DFT results

Calculations on the La2CoRhO6(11-20) surface [R-3] (d_slab = 11.2 Å) with HISS yield a highest spin moment of any atom of 3.207 μB.
With optB88-vdW, we obtain for Y2PtIn [P4/mmm] a density of states N(E) averaged over approximately E_F ± 0.2 eV of 0.657 states/eV per atom and a mean Fermi velocity ⟨v_F⟩ of 4.537 10⁵ m/s.
With DFT-HSE06, we obtain for Co substituting for Hg in HgO [P3221] (8.33% Co) (remark: doubtful) a calculated max. energy gap near E_F of 1.492 eV. In the lab, undoped HgO (Pnma) shows a band gap of 2.19 eV (powder, photoconductivity).
With r²SCAN+D3(BJ)-ATM+SOC, we obtain for ordered LaCuAl2.5Ga0.5 [Amm2] a density of states N(E) averaged over approximately E_F ± 0.4 eV of 0.276 states/eV per atom and an energy of mixing ΔE_mix (reference states: LaCuGa3 and LaCuAl3, both in space group I4mm) of -23.52 meV/atom.
With SevenNet-0+D3(BJ) (machine-learned potential), we obtain for Pb substituting for Sn (site 1 of 2) in HfZrSn2Se8 [P3m1] (1 in 6) a substitution energy of 0.91 eV.
Calculations on a W_Mo center in ZrMoSi [Pnma] (dopant: W, 25%) with DFT-r2SCAN yield a density of states N(E) averaged over approximately E_F ± 0.4 eV of 0.422 states/eV per atom.
Calculations on Zr2Ta3Si4 [P21/c] with OFR2 (remark: doubtful: it includes the strain energy of another functional's geometry) yield a heat of formation of -0.81 eV atom⁻¹.
Calculations on ordered Cs0.5K0.5VN2 [I-4m2] with DFT-r2SCAN yield an average volume per atom of 17.7 Å³ per atom.
Calculations on Ta2WTe3S3 [Cm] with rev-vdW-DF2 yield a calculated energy band gap of 0.00 eV.
Calculations on the Zr4SnC2Sb(11-20) surface [P-6m2] (d_slab = 8.4 Å) with r²SCAN+SOC yield a surface energy per unit area of 1.77 J/m2.
Calculations on Sr2CaGa2P4 [P1] with SCAN+rVV10 yield a directionally averaged hole effective mass (harmonic mean) of 0.340 m_e.
Calculations on the (11-20) surface of RhTeS2 [R-3m] (3.5 Å film) with DFT-r2SCAN yield a mean nearest-neighbour (NN) spacing of 2.355 Å, a film thickness (nucleus to nucleus) of 1.750 Å and a smallest interatomic separation of 2.249 Å.